Q: What does OFR2 give for Pd5PtAg2 (space group P2/m)?
A: The volume is 15.1 Å³/atom.

Task: estimate the LDA result for tetragonal CoCu₈ (space group I4/mmm).
Answer: DOS within ~0.2 eV of E_F 0.730 states/eV per atom, spin polarization near the Fermi level -53.54 % and largest on-site spin moment 0.959 μB

Q: What does r²SCAN give for hexagonal BaPdP (space group P-6m2)?
A: The formation enthalpy is -1.07 eV atom⁻¹.

Q: What does PET-MAD-S 1.6 (machine-learned potential) give for Cs2GaF5 (space group P4/mmm)?
A: The lowest ω_opt(Γ) (< 0 if imaginary) is 54.54 cm^-1.

Q: What does r²SCAN give for orthorhombic ordered Ba₂Sb₀.₇₅P₀.₂₅ (space group Amm2)?
A: The volume is 41.7 Å³/atom.

Q: What does B1WC give for tetragonal Ba₂ZrGeO₆ (space group P4/mmm) (in the Ba₂ZrSnO₆ lattice)?
A: The calculated band gap E_g is 2.56 eV.

Q: What does HSE give for monoclinic ordered Ga₀.₈Al₀.₂As₀.₄Sb₀.₆ (space group Cm)?
A: The m_e* is 0.06 m₀.

Q: What does SCAN+rVV10 give for hexagonal PbHgSSe (space group P6₃mc) (P = 1 GPa)?
A: The calculated E_g (direct) is 0.961 eV.

Task: estimate the PET-OMat-S (machine-learned potential) result for orthorhombic B₃AlP₃As (space group Pmm2).
Answer: shear modulus (VRH average) 85.34 GPa, Young's modulus (Voigt–Reuss–Hill average) 206.9 GPa, Hill-averaged Poisson ratio 0.212, calculated Vickers hardness (empirical relation) 12.89 GPa, polycrystalline longitudinal sound velocity 8.402 km s⁻¹ and polycrystalline transverse sound velocity 5.077 km s⁻¹

Q: What does optB88-vdW give for orthorhombic IrPTe (space group Pca2₁)?
A: The calculated band gap E_g is 0.82 eV.

In the lab, unstrained AlSb (F-43m) shows a highest zone-centre phonon of 319 cm⁻¹ (infrared reststrahlen reflectivity).
Q: What does GGA-PBEsol give for AlSb (space group F-43m) (-3% uniaxial strain along [111]) (remark: without LO-TO splitting)?
A: The maximum zone-center phonon frequency (no LO-TO splitting) is 321 cm^-1.

Task: estimate the GGA-PBEsol result for rhombohedral Ga₄Al₃Sb₇ (space group R3m).
Answer: lowest ω_opt(Γ) (< 0 if imaginary) 26.63 cm^-1, directionally averaged lattice thermal conductivity κ_L at 300 K 23.81 W/m-K, lattice thermal conductivity perpendicular to the c axis at 300 K 25.87 W/m-K, c-axis component of the lattice thermal conductivity tensor at 300 K 19.69 W/m-K and directionally averaged lattice thermal conductivity at 300 K without isotope scattering 24.24 W/m-K

Q: What does PET-OMat-S (machine-learned potential) give for tetragonal MgSc₂Pd₃ (space group P4/mmm)?
A: The elastic modulus C44 is 45.80 GPa, the Hill-averaged Poisson ratio is 0.351, the polycrystalline longitudinal sound velocity is 4.563 km s⁻¹, the polycrystalline transverse sound velocity is 2.185 km s⁻¹ and the Debye temperature from elastic constants is 281.1 K.

Task: estimate the r²SCAN result for tetragonal TaPd (space group P4/nmm).
Answer: lattice constant a 3.287 Å, c-axis lattice parameter 6.068 Å, density 14.56 g/cm3, average nearest-neighbor distance 2.694 Å and average bond length from Ta to its 14 closest atoms 2.975 Å

When Mg0.4Zn0.6O (alloy, wurtzite, P63mc) is measured, the optical gap is 4.35 eV (film, 298 K, direct-gap plot, excitonic edge, barrier layer, optical transmittance).
Q: What does LDA give for rhombohedral ordered Mg₀.₄Zn₀.₆O (space group R3m)?
A: The calculated E_g (direct) is 1.257 eV.

Task: estimate the LDA (VWN) result for D019 WCo₃ (biaxially strained by -3% in the (0001) plane).
Answer: DOS within ~0.2 eV of E_F 1.034 states/eV per atom and largest on-site spin moment 0.000 μB